Computed values

| Formula | Symmetry | Functional | Atomic volume [Å3/atom] | experiment |
|---|---|---|---|---|
| Nb<sub>5</sub>Si<sub>3</sub> | #140 | r2SCAN+D4 | 16.0 | volume = 15.91 Å³/atom (diffraction) |
| Sc<sub>5</sub>Si<sub>3</sub> | #193 | vdW-DF3-opt2 | 19.3 | - |